First-principles data

BrCl in Cmcm
functional: rev-vdW-DF2
average volume per atom: 28.6 Å³ per atom

CaCl2 in Pbcn
functional: r2SCAN+rVV10
average volume per atom: 27.2 Å³ per atom
experiment: CaCl2 (Pnnm): volume = 28.09 Å³/atom (diffraction)

zirconium nitride (Zr3N4) in P63
functional: DFT-PBE
average volume per atom: 15.2 Å³ per atom
experiment: Zr3N4 (I-43d): volume = 10.94 Å³/atom (diffraction)

cesium potassium tantalum sulfide (CsKTa2S6) in P3m1
functional: r2SCAN+rVV10
average volume per atom: 26.3 Å³ per atom

PbCdOCl2 in C2/m
functional: DFT-HSE06
average volume per atom: 22.7 Å³ per atom

W4Al intermetallic in R-3m
functional: DFT-PBE
average volume per atom: 15.9 Å³ per atom

orthorhombic K3SbS4
functional: DFT-r2SCAN
average volume per atom: 29.4 Å³ per atom
experiment: volume = 29.12 Å³/atom (diffraction)

nickel indium gallium selenide (Ni3InGaSe2) in R-3m
functional: DFT-r2SCAN
average volume per atom: 16.1 Å³ per atom

La2Au2InBi intermetallic in Pmc21
functional: DFT-PBE
average volume per atom: 27.7 Å³ per atom

cesium vanadium sulfide (CsVS2) in Immm, NSP calculation
functional: r2SCAN+rVV10
average volume per atom: 29.0 Å³ per atom

AuCd-type MoIr
functional: DFT-PBE
average volume per atom: 15.0 Å³ per atom
experiment: volume = 14.64 Å³/atom (diffraction)

sodium strontium osmium oxide (NaSr2OsO6) in P21/c
functional: DFT-r2SCAN
average volume per atom: 13.4 Å³ per atom

sodium copper sulfide (NaCu3S3) in P-6m2
functional: DFT-r2SCAN
average volume per atom: 17.1 Å³ per atom

Sc4ZnGa in P4mm
functional: DFT-r2SCAN
average volume per atom: 21.4 Å³ per atom

cesium calcium yttrium chloride (CsCaYCl6) in P-31c
functional: DFT-PBE
average volume per atom: 37.6 Å³ per atom

Li2Mg2GeO5 in Cmc21
functional: DFT-r2SCAN
average volume per atom: 11.1 Å³ per atom

lithium chromium selenide (LiCrSe2) in Pnma
functional: DFT-r2SCAN
average volume per atom: 18.1 Å³ per atom

CrTi(BO3)2 in R-3
functional: r2SCAN+U
average volume per atom: 9.1 Å³ per atom

Cs2KP in P63/mmc
functional: r2SCAN+rVV10
average volume per atom: 40.5 Å³ per atom

K3U4O12 in C2/m
functional: r2SCAN+U
average volume per atom: 19.0 Å³ per atom

GaSBr in P3m1
functional: r2SCAN+rVV10
average volume per atom: 24.8 Å³ per atom

NaBeNbO4 in I-4
functional: DFT-HSE06
average volume per atom: 14.1 Å³ per atom

Co2FeInSe4 in I212121
functional: DFT-r2SCAN
average volume per atom: 23.2 Å³ per atom

rubidium iron chloride (Rb2FeCl4) in I4/mmm
functional: r2SCAN+U
average volume per atom: 29.0 Å³ per atom